First-principles data

## orthorhombic barium disilicide, +1.5% [001] uniaxial strain, lateral dimensions fixed
DD-r2SCANH results
computed lowest direct bandgap: 1.604 eV
observed: BaSi2 (Pnma): smallest direct gap = 1.39 eV (film, 500 nm, 295 K, direct absorption edge from photocurrent spectrum)